PET-OMat-S (machine-learned potential) run on WAlBi [I4mm, no. 107], neutral Bi on the W site, 27-atom cell, from the pure elements finished: E_form = 2.09 eV
AM05 run on Hf3ZrO8 [I-42m, no. 121], neutral H at an interstitial site, 24-atom cell, from the pure elements (remark: doubtful: it includes the strain energy of another functional's geometry) finished: E_form = 2.68 eV
DFT-PBEsol run on Ba3Sr2CdO6 [Pmmm, no. 47] (remark: doubtful: the cell and its end members may not have kept one structure) finished: Sr5CdO6–Ba5CdO6 mixing energy (Pmmm endmembers as reference) = 53.56 meV/atom
rigid-ion Morse (force field) run on Ca2SnO4 [Pbam, no. 55] finished: mean atomic volume = 13.2 Å³/atom; vs experimental value: volume = 13.02 Å³/atom (diffraction)
DFT-r2SCAN run on Re3Al [Cmcm, no. 63], Ga atom occupying an Al lattice site, 1 in 6 finished: D(E) averaged from about 0.4 eV below to about 0.4 eV above E_F = 0.613 states/eV per atom
r2SCAN+rVV10 run on (11-20) Ga2AlAs3 surface [P3m1, no. 156], 10.0 Å film finished: E_vac − E_VBM = 5.34 eV
DFT-PBE run on TaMo [Cmmm], (100) surface, 6.4 Å film finished: work function Φ = 3.92 eV
DFT-PBEsol run on AuGaAl [R-3m], neutral Al vacancy, 24-atom cell finished: average nearest-neighbor outward relaxation at the defect site = 0.036 Å, maximum host-atom displacement = 0.075 Å
MACE-MPA-0 (machine-learned potential) run on GaAlP2 [P3m1, no. 156], Hg atom occupying an Al lattice site (site 2 of 3), 1 in 9 finished: ΔE_sub = 1.80 eV
DFT (LDA) run on Rh3Pb2Se2 [R-3m, no. 166], As atom occupying a Pb lattice site (6-fold site), 1 in 8 finished: D(E) averaged from about 0.4 eV below to about 0.4 eV above E_F = 0.532 states/eV per atom
DFT-PBEsol run on GaBi, (110) film, about 9 Å thick, with Sb for the outermost Bi finished: E_vac − E_VBM = 4.42 eV
DFT-PBEsol run on Fe3Co10Ni [P3m1, no. 156] finished: ΔE_f = 0.04 eV per atom